First-principles data

## TaSc5N6 (C2/m, monoclinic)
DFT-r2SCAN results
average volume per atom: 11 Å^3/atom

## VTe (vanadium monotelluride) (P4/nmm, tetragonal)
r²SCAN+rVV10 results
average volume per atom: 25 Å^3/atom
expt.: VTe (P63/mmc): volume 20.61 Å³/atom (diffraction)